When monoclinic In₅NAs₃Sb [Cm, #8] is calculated with PBEsol, the density of states within about 0.4 eV of the Fermi energy is 0.100 states/eV per atom.
When a (100) film of BaMnCoP2 (about 8 Å thick, with Ni for the outermost Mn) is calculated with PBEsol, the mean NN distance is 2.371 Å, the thickness t measured between outermost atomic centres is 5.982 Å and the nearest-neighbour distance from a substitution site to the rest of the slab is 2.117 Å.
We ran HSE06 on the (112̄0) face of trigonal Mg₂Pd₄In₃ [P3̄m1, #164] (9.1 Å film) and found that its calculated VBM–CBM gap is 0.00 eV.
We ran PBEsol on orthorhombic AlSbO₄ [Pnc2, #30] and found that its electron band mass is 0.29 m_0.
When a nanosheet of orthorhombic WSSe [Pmma, #51] (2 layers) is calculated with PBEsol, the calculated VBM–CBM gap is 1.27 eV. Measurements on WSSe (P3m1) find an optical gap of 1.89 eV (film, 1 layer, 4 K, reflectance contrast and photoluminescence).
We ran rev-vdW-DF2 on the (001) surface of Sc5CN4 [I4/m] (6.7 Å film) and found that its density of states within about 0.2 eV of the Fermi energy is 0.389 states/eV per atom.
We ran r²SCAN on In on the Zn site (site 1 of 2) in tetragonal Au₈AgZn₅ [I4̄, #82] (1 in 10) and found that its lattice parameter a is 7.848 Å, its c is 7.973 Å, its mean dopant–neighbour distance over the 8 closest atoms is 2.793 Å and its change in cell volume per atom is 2.152 %.
We ran MS1 on Te on the At site (site 1 of 4) in monoclinic CdAt₃ [C2, #5] (1 in 24) (remark: doubtful: it includes the strain energy of another functional's geometry) and found that its ΔE_sub is 1.66 eV.
We ran HSE06 on a slab cut parallel to the (110) plane of YScPd₂ (about 7 Å thick, with Pt for the outermost Pd) and found that its work function Φ is 3.38 eV.
When a slab cut parallel to the (100) plane of Fe₂Co₃Ni₂ (about 8 Å thick (on the ordered crystal's own axes)) is calculated with LDA, the net magnetization is 1.70 μ_B/atom.
When the (100) face of tetragonal TiAgAl₂ [I4̄m2, #119] (3.9 Å film) is calculated with HLE17, the work function Φ is 4.21 eV.
We ran HSE06 on hexagonal LaYO₃ [P6̄m2, #187] and found that its lattice parameter a is 6.136 Å, its c is 3.136 Å, its density ρ is 4.478 g/cm3, its mean NN distance is 2.331 Å and its Y–neighbour distance averaged over the 6 closest atoms is 2.307 Å.
We ran HSE06 on the (110) face of tetragonal ThNiSi [I4₁md, #109] (10.0 Å film) and found that its work function Φ is 3.52 eV.
We ran r2SCAN+SOC on the (112̄0) face of trigonal Sr₂CN₂F₂ [P3̄m1, #164] (10.0 Å film) and found that its calculated VBM–CBM gap is 3.28 eV.
We ran PBEsol on the (110) face of tetragonal YSc₄ [I4/m, #87] (20.7 Å film) and found that its work function Φ is 3.10 eV.
We ran PET-OMat-S (machine-learned potential) on the neutral C interstitial in tetragonal PtCu₆ [I4/mmm, #139] (35-atom cell, Pt-rich) and found that its energy of formation is 1.98 eV.
When orthorhombic Ta₆AgAu₃ [Amm2, #38] is calculated with EAM (force field) (remark: doubtful: it relaxed to a cell whose proportions differ from the given one's by over 8%), the Hill shear modulus is 44.41 GPa, the aggregate Young's modulus Y (VRH) is 121.5 GPa, the frequency of the highest optical mode at Γ in the computed cell is 160.3 cm-1, the alloy formation enthalpy from the I4/mmm parent compounds Ta₃Ag₂ and Ta₃Au₂ is -5.822 meV/atom, the νH is 0.368 and the longitudinal sound velocity vl (polycrystalline) is 3.612 km/s.
We ran TM on the (112̄0) face of rhombohedral ordered Cd₀.₂Zn₀.₈Se₀.₄Te₀.₆ [R3m, #160] (8.4 Å film) (remark: doubtful: it includes the strain energy of another functional's geometry) and found that its specific surface energy is 0.28 J/m².
We ran HISS on the (110) surface of Au2AgAl [P4/mmm] (6.6 Å film) (remark: doubtful) and found that its density of states within about 0.2 eV of the Fermi energy is 0.229 states/eV per atom.
When the (110) surface of Ir8Cu [I4/mmm] (5.7 Å film) is calculated with HSE06 (remark: doubtful: it includes the strain energy of another functional's geometry), the specific surface energy is 3.14 J/m².
When S substituting for O in AgNCO [P21/m] (1 in 8) is calculated with HSE06+D3(BJ), the calculated maximum bandgap in the neighbourhood of the Fermi energy is 2.691 eV and the calculated highest occupied to lowest unoccupied eigenvalue gap is 2.691 eV.
We ran PBEsol on a neutral Hf-site vacancy in orthorhombic CaHfO₃ [Imma, #74] (30-atom cell) and found that its total magnetic moment per cell is 4 Bohr magnetons and its max. atomic spin moment ms is 0.490 Bohr magnetons.
We ran PBEsol on the (001) face of tetragonal Ta₄NbC₄ [I4/m, #87] (6.7 Å film) and found that its work function Φ is 3.65 eV.
We ran PBEsol on the (110) surface of Ca3Pd2As4 [C2/m] (8.1 Å film) and found that its calculated VBM–CBM gap is 0.00 eV.
We ran vdW-DF-C09 on the (110) face of cubic LiScIrSb [F4̄3m, #216] (4.5 Å film) and found that its work function Φ is 2.13 eV.
We ran rev-vdW-DF2 on Pt on the Pd site in hexagonal PdCu₂Sn₂ [P6̄m2, #187] (1 in 6) (remark: doubtful: it includes the strain energy of another functional's geometry) and found that its ΔE_sub is 0.04 eV.
We ran TASK on the (010) face of monoclinic Pb₃S₂Se [P2₁/m, #11] (4.2 Å film) and found that its E_vac − E_CBM is 2.15 eV.
When a neutral Sc-site vacancy in rhombohedral Sc₆InN₇ [R3̄, #148] (28-atom cell) is calculated with PBEsol (remark: doubtful), the total magnetic moment per cell is 0.147 Bohr magnetons and the max. atomic spin moment ms is 0.020 Bohr magnetons.
We ran vdW-DF3-opt1 on orthorhombic ordered Na₀.₂₅Li₀.₇₅S [C222, #21] and found that its hole eff. mass (directional harmonic avg.) is 0.748 m_0.
When Rh on the Hf site in 1T-HfS₂ [P3̄m1, #164] (1 in 9) is calculated with r2SCAN+D3(BJ)-ATM, the calculated maximum bandgap in the neighbourhood of the Fermi energy is 1.443 eV and the calculated highest occupied to lowest unoccupied eigenvalue gap is 0.000 eV. Experiment gives undoped HfS2 (1T octahedral layered, P-3m1) a band gap of 1.96 eV.
When the (100) face of tetragonal SrRhSn [P4/nmm, #129] (6.7 Å film) is calculated with MS-PBEl, the density of states within about 0.2 eV of the Fermi energy is 0.562 states/eV per atom.
When a neutral C-site vacancy in hexagonal TiTa₂AlC₂ [P6₃/mmc, #194] (48-atom cell, from the pure elements) is calculated with r²SCAN, the energy of formation is 2.16 eV.